First-principles data

- AgTaCl₆ (space group #148), at p = 1 GPa: rev-vdW-DF2 V/N 23.4 Å³/atom
- 2H-NbSe2 (space group P63/mmc): PBEsol average DOS within approximately ±0.2 eV of the Fermi level 0.945 states/eV per atom
- Sr₂Bi₂O₇ (space group #74): r²SCAN+D3(BJ) V/N 15.0 Å³/atom
- ScTiZn (space group P4/nmm): r2SCAN enthalpy of formation -0.22 eV atom⁻¹
- HfO₂ (space group #12): r2SCAN softest optical mode frequency at q = 0 (negative if unstable) 77.19 cm^-1, average κL at 300 K 10.52 W m-1 K-1, mean phonon thermal conductivity κph at 300 K, excluding phonon-isotope scattering 10.55 W m-1 K-1; vs measured: HfO2 (phase not stated): thermal conductivity = 1.7 W/(m K) (typical insulator ceramic)
- WTiC₂ (space group #38): PET-OMat-S (machine-learned potential) enthalpy of formation -0.21 eV atom⁻¹
- BaSO₄ (space group #141): LDA V/N 15.4 Å³/atom; vs measured: BaSO4 (Pnma): volume = 14.44 Å³/atom (293 K, diffraction)
- ordered In₀.₂Al₀.₈P₀.₂As₀.₈ (space group #8): PBEsol hole conductivity effective mass (directional harmonic mean) 0.242 m_0
- Sb₂S₂Se (space group #166), at p = 2 GPa: HSE06+D3 a-axis length 3.879 Å, c-axis lattice parameter 27.53 Å, density 5.369 g/cm³, avg. NN distance rNN 2.698 Å, smallest first-neighbour distance of sulfur 2.638 Å, first-shell S bond distance (max.) 2.638 Å
- Na₂SnCl₅F (space group #8): SG4 ⟨ε∞⟩ 2.839, static refractive index n(0) averaged over directions 1.685
- Rb2TlInO4 (space group P2/m), +1% biaxial strain in the (010) plane: PBEsol V/N 16.2 Å³/atom
- ScZrCu₂ (space group #99): HSE06 theoretical band gap Eg 0.00 eV
- PF₅ (space group #194), at p = 1 GPa: HSE06+D3 theoretical direct band gap 10.11 eV
- ScLaRu2Sn2 (space group P4mm): optB88-vdW (remark: doubtful: it includes the strain energy of another functional's geometry) enthalpy of formation -0.47 eV atom⁻¹
- Ag₂ZnSnS₃Te (space group #8): r2SCAN a-axis length 8.162 Å, b lattice parameter 7.838 Å, c-axis lattice parameter 7.432 Å, density 5.209 g/cm³, avg. NN distance rNN 2.449 Å, lattice parameter β (conventional cell) 123.3 deg
- α-hexacelsian (BaAl₂Si₂O₈): PBEsol theoretical direct band gap 5.085 eV
- Ca₂SnSe₂S (space group #44), (001)-plane biaxial strain: +1.5%: PBEsol V/N 25.5 Å³/atom
- CsMgRhCl₆ (space group #149): PET-OMAD-S (machine-learned potential) V/N 29.0 Å³/atom
- Sr₂CaPbTe₄ (space group #10), +0.5% [001] uniaxial strain: PBEsol theoretical direct band gap 1.919 eV
- ZnP₂ (space group #98): PET-MAD-S 1.6 (machine-learned potential) bulk modulus 58 GPa; vs measured: ZnP2 (P41212): bulk modulus = 63.6 GPa (single crystal, ultrasonic velocities)
- CuNi2Al3 (space group P4/mmm): HSE06 (remark: doubtful: it includes the strain energy of another functional's geometry) enthalpy of formation -0.58 eV atom⁻¹
- K₂RuO₂Cl₄ (space group #139): HSE06 theoretical band gap Eg 3.20 eV
- ordered Zr₀.₇₅Ti₀.₂₅O₂ (space group #215), (001)-plane biaxial strain: -1.6%: PBEsol softest optical mode frequency at q = 0 (negative if unstable) 140.0 cm^-1, ⟨ε∞⟩ 5.850, static refractive index n(0) averaged over directions 2.419, optical birefringence (extraordinary minus ordinary) -0.005
- ordered Ba₀.₅Sr₀.₅Te (space group #160): PET-MAD-S 1.6 (machine-learned potential) elastic stiffness constant C44 20.44 GPa, Poisson's ratio (Voigt–Reuss–Hill average) 0.273, polycrystalline P-wave velocity 3.364 km/s, polycrystalline transverse sound velocity 1.881 km/s, Debye temperature from elastic wave velocities 181.3 K